DFT results

| Formula | Symmetry | Case | Method | Remark | Result | experimental value |
|---|---|---|---|---|---|---|
| PbSnS3 | P4/mbm | - | LC-ωPBE | - | computed smallest direct gap 5.313 eV | PbSnS3 (orthorhombic, Pnma): band gap 1.05 eV |
| ordered Al2SSe1.5Te0.5 | Pm | - | r2SCAN+D3(BJ) | - | formation energy -0.92 eV per atom | - |
| BeAsP | Pna21 | - | r²SCAN | - | mean electron effective mass 0.45 electron masses | - |
| KScSSe | R3m | - | PBEsol | - | density 3.404 g/cm³; mean distance to the nearest neighbour 2.761 Å; lattice constant a 3.864 Å; lattice constant c 22.08 Å; mean distance from the Sc site to its 6 nearest neighbours 2.655 Å | - |
| BiO2 | C2/c | (100) in-plane biaxial strain of +3% | HSE06 | - | longest distance from Bi to its first shell of neighbours 2.335 Å; strain normal to the (100) plane 1.052 % | - |
| RbFeO6I | P312 | at 5 GPa | AM05+U | - | largest spin moment on one atom 3.830 μB | - |
| SnSi4Ge4C | Cm | (100) in-plane biaxial strain of +0.75% | PBEsol | - | energy relative to the unstrained cell 1.209 meV/atom; mean in-plane stress, positive in tension 1.302 GPa | - |
| Sn2HfF8 | C2/m | +0.75% biaxial strain in the (001) plane | HSE06 | - | computed smallest direct gap 5.197 eV | - |
| TiMo2Co | Imm2 | ↑↑ spin arrangement | r²SCAN | - | computed band gap 0.00 eV | - |
| MoRu4Cu | I422 | - | r²SCAN | - | reflectance at 589 nm 65.13 %; refractive index at 589 nm 4.550; extinction coefficient at 589 nm 4.625; refractive index at 193 nm 0.922; extinction coefficient at 193 nm 2.627 | - |
| Ba4Ge3O10 | I4/mmm | at the lattice parameters of Ba4Sn3O10 | HSE06 | - | computed smallest direct gap 1.466 eV | - |
| Ta7Cr | I4/mmm | - | PBEsol+DMFT | - | computed band gap 0.00 eV | - |
| Ti4MoCu3 | P4/mmm | - | r²SCAN | - | volume 14.8 Å³ per atom | - |
| La3RhS2 | I4/mmm | - | HSE06 | - | elastic constant C44 32.63 GPa; Poisson's ratio (Hill average) 0.296; longitudinal speed of sound in a polycrystal 4.379 km/s; transverse speed of sound in a polycrystal 2.355 km/s; elastic Debye temperature 264.8 K | - |
| VTeSe | P-3m1 | at the lattice parameters of SnTeSe | HSE06 | - | largest spin moment on one atom 2.001 μB | - |
| Zr4TiC4 | I4/m | - | PET-OMat-S (machine-learned potential) | - | elastic constant C44 114.2 GPa; Poisson's ratio (Hill average) 0.205; longitudinal speed of sound in a polycrystal 7.466 km/s; transverse speed of sound in a polycrystal 4.546 km/s; elastic Debye temperature 621.1 K | - |
| MgCuSTe | P4/mmm | - | PBEsol | - | density of states within about 0.2 eV of the Fermi level 0.425 states/eV per atom; mean Fermi velocity 5.153 10⁵ m/s | - |
| Mn3Fe2Co2 | R3m | (0001) in-plane biaxial strain of -0.5% | SevenNet-0 (machine-learned potential) | - | energy relative to the unstrained cell 0.799 meV/atom; mean in-plane stress, positive in tension -2.414 GPa | - |
| C6H16Al2Cl4N2 | P-1 | at 1 GPa | rVV10 | - | computed band gap 5.27 eV | - |
| AgGaTe2 | P-4m2 | - | HSE06 | - | computed smallest direct gap 0.532 eV | AgGaTe2 (I-42d): band gap 1.36 eV |
| Ga2Al6N6AsP | Cm | - | LDA | - | computed band gap 0.00 eV | - |
| Mo2NbSnS8 | Amm2 | - | HSE06+D3(BJ) | - | volume 18.4 Å³ per atom | - |
| CoCu6 | R-3 | - | PET-OMat-S (machine-learned potential) | - | shear modulus (Hill average) 56.77 GPa; Young's modulus (Hill average) 151.2 GPa; elastic constant C11 245.1 GPa; elastic constant C12 111.6 GPa; elastic constant C13 93.40 GPa; elastic constant C33 261.8 GPa | - |
| VRuCoPt | Pmmm | - | PBEsol | - | lowest optical phonon at the zone centre (negative if imaginary) 67.99 cm⁻¹ | - |
| ordered Mg0.25Zn0.75Se | P-4m2 | - | HSE06 | - | formation energy -1.00 eV per atom | - |
| ZrTaReMoS8 | Pmm2 | - | HSE12s | - | computed band gap 0.00 eV | - |
| pyrite-type IrO2 | - | at a pressure of 20 GPa | vdW-DF-cx | - | density of states within about 0.4 eV of the Fermi level 0.591 states/eV per atom | - |
| ZrCoSi | Pnma | (100) in-plane biaxial strain of -1.5% | HSE06 | - | density of states within about 0.4 eV of the Fermi level 0.452 states/eV per atom; energy relative to the unstrained cell 7.797 meV/atom; mean in-plane stress, positive in tension -5.889 GPa | - |
| CsKMoOF5 | Imm2 | (010) in-plane biaxial strain of +2% | HSE06 | - | computed band gap 3.39 eV | - |
| WTeO6 | P-3 | - | SCAN | doubtful: it includes the strain energy of another functional's geometry | energy relative to the R-3 order -2.602 meV/atom | - |
| KNCO | R3m | - | r²SCAN | - | lowest optical phonon at the zone centre (negative if imaginary) 120.0 cm⁻¹; mean electronic relative permittivity 2.006; long-wavelength refractive index (mean over directions) 1.416; birefringence (extraordinary less ordinary index) 0.212 | - |
| Si13C | Imm2 | at a pressure of 5 GPa | HSE06 | - | computed smallest direct gap 0.302 eV | - |